{"formula": "ordered AlSb0.5As0.5", "sg": "P-4m2", "xc": "PET-OMat-S (machine-learned potential)", "Voigt–Reuss–Hill shear modulus [GPa]": 33.02, "E_VRH [GPa]": 83.13, "elastic stiffness constant C11 [GPa]": 107.9, "elastic stiffness constant C12 [GPa]": 22.22, "elastic stiffness constant C13 [GPa]": 42.20, "elastic stiffness constant C33 [GPa]": 88.14}
{"formula": "Al2In3As2Sb3", "sg": "R3m", "xc": "PET-OMAD-S (machine-learned potential)", "Voigt–Reuss–Hill shear modulus [GPa]": 22.32, "E_VRH [GPa]": 58.17, "elastic stiffness constant C11 [GPa]": 78.57, "elastic stiffness constant C12 [GPa]": 32.92, "elastic stiffness constant C13 [GPa]": 31.29, "elastic stiffness constant C33 [GPa]": 96.66}
{"formula": "SnPbK2H6", "sg": "P4/mmm", "xc": "PET-MAD-S 1.6 (machine-learned potential)", "Voigt–Reuss–Hill shear modulus [GPa]": 14.05, "E_VRH [GPa]": 35.67, "elastic stiffness constant C11 [GPa]": 66.22, "elastic stiffness constant C12 [GPa]": 5.30, "elastic stiffness constant C13 [GPa]": 6.12, "elastic stiffness constant C33 [GPa]": 64.03}
{"formula": "wurtzite HgTe", "sg": "P63mc", "experiment": "HgTe (F-43m): shear modulus = 14.7 GPa, Young's modulus = 39.4 GPa (290 K, Hill average from single-crystal stiffnesses)", "xc": "Stillinger-Weber (force field)", "Voigt–Reuss–Hill shear modulus [GPa]": 14.44, "E_VRH [GPa]": 38.89, "elastic stiffness constant C11 [GPa]": 62.67, "elastic stiffness constant C12 [GPa]": 33.65, "elastic stiffness constant C13 [GPa]": 30.61, "elastic stiffness constant C33 [GPa]": 65.70}
{"formula": "WMoZr2Si8", "sg": "C222", "xc": "MACE-MPA-0 (machine-learned potential)", "Voigt–Reuss–Hill shear modulus [GPa]": 105.1, "E_VRH [GPa]": 263.2, "νH": 0.252, "polycrystalline longitudinal sound velocity [km/s]": 7.069, "isotropic aggregate VS [km/s]": 4.071, "elastic-constant Debye temperature TD [K]": 545.9}
{"formula": "Sb2Te2S", "sg": "R3m", "xc": "MACE-MPA-0+D3(BJ) (machine-learned potential)", "Voigt–Reuss–Hill shear modulus [GPa]": 19.17, "E_VRH [GPa]": 50.64, "elastic stiffness constant C11 [GPa]": 75.59, "elastic stiffness constant C12 [GPa]": 32.18, "elastic stiffness constant C13 [GPa]": 37.23, "elastic stiffness constant C33 [GPa]": 61.33}
{"formula": "NaCl-type gallium monoarsenide", "case": "cell parameters taken from AlAs", "experiment": "unstrained GaAs (F-43m): shear modulus = 46.6 GPa, Young's modulus = 117 GPa; unstrained GaAs (sphalerite, F-43m): Poisson's ratio = 0.29", "xc": "MACE-MPA-0 (machine-learned potential)", "Voigt–Reuss–Hill shear modulus [GPa]": 38.69, "E_VRH [GPa]": 102.4, "elastic stiffness constant C11 [GPa]": 192.6, "elastic stiffness constant C12 [GPa]": 48.50, "elastic stiffness constant C44 [GPa]": 24.83, "νH": 0.323}
{"formula": "In2GeSiO7", "sg": "Cm", "xc": "SevenNet-0 (machine-learned potential)", "Voigt–Reuss–Hill shear modulus [GPa]": 48.08, "E_VRH [GPa]": 128.8, "νH": 0.340, "polycrystalline longitudinal sound velocity [km/s]": 6.194, "isotropic aggregate VS [km/s]": 3.051, "elastic-constant Debye temperature TD [K]": 434.5}
{"formula": "SnPbSr", "sg": "P6_3/mmc", "xc": "MACE-MPA-0 (machine-learned potential)", "Voigt–Reuss–Hill shear modulus [GPa]": 11.49, "E_VRH [GPa]": 30.63, "elastic stiffness constant C11 [GPa]": 42.86, "elastic stiffness constant C12 [GPa]": 26.16, "elastic stiffness constant C13 [GPa]": 25.17, "elastic stiffness constant C33 [GPa]": 36.94}
{"formula": "NbScSr2O6", "sg": "P4/mmm", "xc": "SevenNet-l3i5 (machine-learned potential)", "Voigt–Reuss–Hill shear modulus [GPa]": 78.51, "E_VRH [GPa]": 199.7, "elastic stiffness constant C11 [GPa]": 302.6, "elastic stiffness constant C12 [GPa]": 77.72, "elastic stiffness constant C13 [GPa]": 71.35, "elastic stiffness constant C33 [GPa]": 267.5}
{"formula": "Zr2SrBaO6", "sg": "Fm-3m", "xc": "GGA-PBEsol", "Voigt–Reuss–Hill shear modulus [GPa]": 97.03, "E_VRH [GPa]": 243.1, "elastic stiffness constant C11 [GPa]": 332.2, "elastic stiffness constant C12 [GPa]": 79.63, "elastic stiffness constant C44 [GPa]": 81.26}
{"formula": "NbPb2YO6", "sg": "Amm2", "xc": "MACE-MPA-0 (machine-learned potential)", "Voigt–Reuss–Hill shear modulus [GPa]": 19.61, "E_VRH [GPa]": 53.67, "νH": 0.368, "polycrystalline longitudinal sound velocity [km/s]": 3.671, "isotropic aggregate VS [km/s]": 1.676, "elastic-constant Debye temperature TD [K]": 221.1}
{"formula": "La2NP", "sg": "R-3m", "xc": "PET-MAD-S 1.6 (machine-learned potential)", "Voigt–Reuss–Hill shear modulus [GPa]": 47.20, "E_VRH [GPa]": 121.4, "elastic stiffness constant C11 [GPa]": 148.2, "elastic stiffness constant C12 [GPa]": 67.18, "elastic stiffness constant C13 [GPa]": 69.70, "elastic stiffness constant C33 [GPa]": 144.1}
{"formula": "ordered Ga0.5Al0.5Bi", "sg": "P3m1", "case": "cell parameters taken from GaAlSb2", "xc": "MACE-MPA-0 (machine-learned potential)", "Voigt–Reuss–Hill shear modulus [GPa]": 12.91, "E_VRH [GPa]": 36.64, "elastic stiffness constant C11 [GPa]": 91.86, "elastic stiffness constant C12 [GPa]": 68.32, "elastic stiffness constant C13 [GPa]": 62.48, "elastic stiffness constant C33 [GPa]": 110.4}
{"formula": "NiPtCoRu", "sg": "Pmmm", "xc": "PET-OMat-S (machine-learned potential)", "Voigt–Reuss–Hill shear modulus [GPa]": 102.5, "E_VRH [GPa]": 264.3, "νH": 0.289, "polycrystalline longitudinal sound velocity [km/s]": 5.088, "isotropic aggregate VS [km/s]": 2.771, "elastic-constant Debye temperature TD [K]": 392.7}
{"formula": "Al3P2Sb", "sg": "Imm2", "case": "cell parameters taken from Ga3P2Sb", "xc": "MACE-MPA-0 (machine-learned potential)", "Voigt–Reuss–Hill shear modulus [GPa]": 37.53, "E_VRH [GPa]": 96.85, "νH": 0.290, "polycrystalline longitudinal sound velocity [km/s]": 6.381, "isotropic aggregate VS [km/s]": 3.468, "elastic-constant Debye temperature TD [K]": 402.3}